Calculated properties

Calculations on Si4C3Ge (I-42m) (uniaxially strained by -0.5% along [110]) with DFT-HSE06 yield a computed band gap of 0.8 eV.
Experiment gives In0.5Al0.5P (zincblende random alloy, F-43m) a smallest direct gap of 2.6 eV (film, low-temperature optical absorption). Calculations on CuPt-ordered InAlP2 (at 1 GPa) with r2SCAN+rVV10 yield a computed band gap of 1.6 eV.
Calculations on tantalum carbide (P-62m) (with the lattice vectors of TaN) with DFT-HSE06 yield a computed band gap of 0.0 eV.
Calculations on As2STeSe (P2/m) with DFT-HSE06 yield a computed band gap of 0.8 eV.